Calculated properties

| Crystal | Space group | observed | Functional | Volume per atom [Å3/atom] |
|---|---|---|---|---|
| Ca7Tl3N2 | Cmmm | volume = 24.67 Å³/atom (diffraction) | PBE | 25.1 |
| As1 Au1 F8 | P-1 | - | r²SCAN+D4 | 15.2 |
| F7 Rh1 | Imm2 | - | r²SCAN | 14.6 |
| KInTe2 | I4/mcm | volume = 33.78 Å³/atom (296 K, diffraction) | HSE06 | 35.4 |
| Li1 Mn1 O4 | Cmcm | volume = 12.27 Å³/atom (diffraction) | r²SCAN+U | 11.9 |
| Cl3 Fe1 H4 N1 | Cm | - | r²SCAN | 14.2 |
| Be2 Co1 | P6_422 | - | r²SCAN | 8.4 |
| Si1 Te2 | C222 | - | r²SCAN+rVV10 | 34.4 |
| Cs2SiP2 | Ibam | volume = 32.66 Å³/atom (diffraction) | HSEsol | 32.1 |
| P8 S19 | R3 | - | r²SCAN+D4 | 26.5 |
| F5 K2 V1 | P4/mmm | - | r²SCAN+U | 17.2 |
| P1 Rh1 V1 | Pnma | - | PBE | 13.2 |